Crystal  Symmetry  Case  Theory  Result  lab value
WSi4C5  P3m1  -  GFN1-xTB (tight binding)  V/N 12 Å^3/atom  -
SbBSe  R-3m  +1.5% (0001) biaxial strain  HSE06  computed E_gap 0.0 eV  -
Ni3CdAl2 intermetallic  P4/mmm  -  SG4  N(E) within ~0.2 eV of EF 0.478 states/eV per atom  -
W2Se3Te  P-6m2  -  HSEsol  computed E_gap 1.2 eV  -
TiRhCoCd intermetallic  F-43m  -  r²SCAN  N(E) within ~0.2 eV of EF 0.256 states/eV per atom; avg. Fermi velocity vF 3.461 10⁵ m/s; shear modulus (VRH average) 67.21 GPa; E_Hill 179.8 GPa; elastic stiffness c11 255.9 GPa; elastic stiffness c12 148.8 GPa  -
Al2GaP2As  I4mm  -  revTPSS  V/N 17 Å^3/atom  -
BaIrSnO6  P312  -  HSE06  maximum local spin moment 1.618 Bohr magnetons  -
lutetium scandium aluminum oxide Lu2ScAlO6  C2/m  uniaxial strain ε = -3% along [010]  HSE06  computed Eg (direct) 5.468 eV; hole conductivity effective mass (directional harmonic mean) 1.059 m_e  -
barium silver arsenide BaAg2As2  I4/mmm  uniaxial strain ε = +1.6% along [001]  MS-B86bl  V/N 24 Å^3/atom  unstrained BaAg2As2 (I4/mmm): volume = 23.02 Å³/atom (295 K, diffraction)
beryllium copper zirconium sulfide BeCu2ZrS4  P1  -  PET-MAD-S 1.6 (machine-learned potential)  shear modulus (VRH average) 35.85 GPa; E_Hill 94.25 GPa; highest Γ-point phonon frequency of the simulation cell 640.2 1/cm; E − E(I-42m ordering) -29.25 meV per atom; Poisson's ratio (Hill) 0.314; vL (polycrystal) 5.622 km/s  -
S (elemental sulfur)  C2/m  -  HSE06+D3(BJ)  computed E_gap 1.3 eV  S (Fddd): band gap = 2.6 eV (300 K)
InS (indium(II) sulfide)  P-3m1  -  rev-vdW-DF2  shear modulus (VRH average) 16.81 GPa; E_Hill 42.18 GPa; elastic stiffness c11 77.55 GPa; elastic stiffness c12 22.68 GPa; elastic stiffness c13 14.13 GPa  -